When a neutral Pt antisite on the Mg site in rhombohedral Mg2Pt3Si (#166) (24-atom cell, from the pure elements) is calculated with r²SCAN, the E_form is 1.41 eV.

We ran GGA-PBEsol on the (110) surface of tetragonal Zr4MnRh3 (#123) (9.1 Å film) (remark: doubtful) and found that its density of electronic states g(E) within roughly 0.2 eV on either side of the Fermi level is 0.771 states/eV per atom.

When triclinic AgP2BiS6 (#2) is calculated with r2SCAN+D3(BJ)-ATM, the computed largest energy gap near the Fermi level is 1.429 eV and the computed ε(lowest unoccupied) − ε(highest occupied) is 1.429 eV. Experiment gives it a band gap of 1.7 eV (powder, 295 K, diffuse reflectance).

We ran GGA-PBEsol on Fe substituting for Mn in SrMnNiAs2 (I-4m2) (1 in 5) and found that its density of electronic states g(E) within roughly 0.4 eV on either side of the Fermi level is 0.739 states/eV per atom, its spin polarization around the Fermi energy is 6.71 %, its net spin magnetisation per cell is 12.89 μ_B and its largest atomic spin magnetic moment is 2.708 μ_B.